Simulation summary

CdHgTeSe (Cm) / r2SCAN (remark: without LO-TO splitting) / highest zone-center phonon 175 cm-1
Ba2AgCu (R3m) / HISS (remark: without LO-TO splitting) / highest zone-center phonon 123 cm-1
Ti<sub>2</sub>Ru (P-3m1) / MACE-MPA-0 (machine-learned potential) (remark: without LO-TO splitting) / highest zone-center phonon 268 cm-1
Ga<sub>5</sub>AlN<sub>2</sub>P<sub>4</sub> (P3m1), +1.6% biaxial (11-20) strain at constant perpendicular cell length / r2SCAN (remark: without LO-TO splitting) / highest zone-center phonon 618 cm-1
MgCdO<sub>2</sub> (R-3m) / r2SCAN (remark: without LO-TO splitting) / highest zone-center phonon 518 cm-1
Sc<sub>2</sub>O<sub>2</sub>Se (P-3m1) / r2SCAN (remark: without LO-TO splitting) / highest zone-center phonon 509 cm-1
NaLi2MoF6 (R-3), +3% uniaxial strain along [0001] / r2SCAN (remark: without LO-TO splitting) / highest zone-center phonon 527 cm-1
BaCu<sub>3</sub>O<sub>4</sub> (Cmmm), +1.5% strain applied along the [001] axis / CHGNet 0.3.0 (machine-learned potential) (remark: without LO-TO splitting) / highest zone-center phonon 499 cm-1
CuAgIn2Se2Te2 (P1), +0.75% shear strain between [010] and [100] / r2SCAN (remark: without LO-TO splitting) / highest zone-center phonon 199 cm-1
MoTa2W3 (P4/mmm) / PBEsol (remark: without LO-TO splitting) / highest zone-center phonon 255 cm-1
aluminium niobate (I-4m2) / r2SCAN (remark: without LO-TO splitting) / highest zone-center phonon 711 cm-1
V<sub>2</sub>RhC (R-3m) / PBEsol (remark: without LO-TO splitting) / highest zone-center phonon 736 cm-1
Cd<sub>6</sub>Ga<sub>2</sub>N (Fm-3m) / LDA (remark: without LO-TO splitting) / highest zone-center phonon 333 cm-1
SrPtP<sub>2</sub> (P2/m), lattice parameters set to SrPtAs<sub>2</sub> values / PET-OMAD-S (machine-learned potential) (remark: without LO-TO splitting) / highest zone-center phonon 333 cm-1
Pd4Mg3In5 (P-43m) / PET-OMat-S (machine-learned potential) (remark: without LO-TO splitting) / highest zone-center phonon 202 cm-1
V<sub>4</sub>GePN<sub>2</sub> (P-6m2) / PET-OMat-S (machine-learned potential) (remark: without LO-TO splitting) / highest zone-center phonon 566 cm-1
HZO (Pmn2<sub>1</sub>), +3% strain applied along the [100] axis / r2SCAN (remark: without LO-TO splitting) / highest zone-center phonon 693 cm-1
Nb2V2CN3 (Pm) / PET-MAD-S 1.6 (machine-learned potential) (remark: without LO-TO splitting) / highest zone-center phonon 714 cm-1
Hf<sub>2</sub>WNi (P4/mmm) / r2SCAN (remark: without LO-TO splitting) / highest zone-center phonon 168 cm-1
CaCd2Al2Se6 (P1) / PET-OMAD-S (machine-learned potential) (remark: without LO-TO splitting) / highest zone-center phonon 378 cm-1
Sc<sub>2</sub>MnOs<sub>2</sub>Sn (P-3m1) / r2SCAN (remark: without LO-TO splitting) / highest zone-center phonon 274 cm-1
fluorite-type barium fluoride, (110) biaxial strain, ε = -1.6% / PET-OMat-S (machine-learned potential) (remark: without LO-TO splitting) / highest zone-center phonon 248 cm-1 [observed: unstrained BaF2 (fluorite, Fm-3m): highest zone-centre phonon 240.9 cm⁻¹ (single crystal, 300 K, Raman spectroscopy)]
Pb<sub>2</sub>CdS<sub>3</sub> (Immm), (001) biaxial strain, ε = +1.5% / HSE06 (remark: without LO-TO splitting) / highest zone-center phonon 232 cm-1
NbRuCo<sub>2</sub> (P4/mmm) / HSE06 (remark: without LO-TO splitting) / highest zone-center phonon 254 cm-1